{"formula": "MgZrCuAg", "sg": "F-43m", "xc": "optB86b-vdW", "atomic volume [Å3/atom]": 17}
{"formula": "Cd2Zn2S3Se", "sg": "Amm2, No. 38", "xc": "mBEEF", "atomic volume [Å3/atom]": 24}
{"formula": "SnPb4SeTe4", "sg": "C2/m, No. 12", "case": "-1% strain applied along the [001] axis", "xc": "HSE06 hybrid DFT", "atomic volume [Å3/atom]": 33}
{"formula": "HgZn4S3Te2", "sg": "Imm2", "xc": "PET-OMat-S+D3(BJ) (machine-learned potential)", "atomic volume [Å3/atom]": 24}
{"formula": "NiSnGe", "sg": "F-43m", "xc": "DFT (PBEsol)", "atomic volume [Å3/atom]": 18}
{"formula": "Zr2Ga", "sg": "I4/mcm", "xc": "HSE06 hybrid DFT", "atomic volume [Å3/atom]": 20, "observed": "volume 20.39 Å³/atom (diffraction)"}
{"formula": "SrPt2Ag3", "sg": "P6/mmm", "xc": "r²SCAN+SOC", "atomic volume [Å3/atom]": 20}
{"formula": "ZrNbCB", "sg": "P4/mmm", "xc": "MACE-MPA-0 (machine-learned potential)", "atomic volume [Å3/atom]": 13}
{"formula": "TaPt2", "sg": "Immm, No. 71", "case": "at p = 12 GPa", "xc": "DFT (PBEsol)", "atomic volume [Å3/atom]": 15, "observed": "TaPt2 (Cmcm) at ambient pressure: volume 15.90 Å³/atom (diffraction)"}
{"formula": "WAg", "sg": "P4/nmm, No. 129", "xc": "PET-OMAD-S (machine-learned potential)", "atomic volume [Å3/atom]": 16}
{"formula": "A15 V3Ga", "sg": "Pm-3n", "case": "+1.5% biaxial strain in the (001) plane", "xc": "DFT-LDA", "atomic volume [Å3/atom]": 13}
{"formula": "BaTiN2", "sg": "P4/nmm, No. 129", "xc": "DFT (PBEsol)", "atomic volume [Å3/atom]": 16}
{"formula": "MgCu4P2", "sg": "P42/mnm, No. 136", "case": "ε_biax = -2.4% in the (001) plane", "xc": "HSE06 hybrid DFT", "atomic volume [Å3/atom]": 14}
{"formula": "Na2AcYTe3S", "sg": "Pm, No. 6", "xc": "r2SCAN meta-GGA", "atomic volume [Å3/atom]": 33}
{"formula": "Fe2AsPTe2", "sg": "P-1", "xc": "r2SCAN meta-GGA", "atomic volume [Å3/atom]": 17}
{"formula": "PdAu2Zn2", "sg": "R-3m, No. 166", "case": "at p = 3 GPa", "xc": "r2SCAN meta-GGA", "atomic volume [Å3/atom]": 15}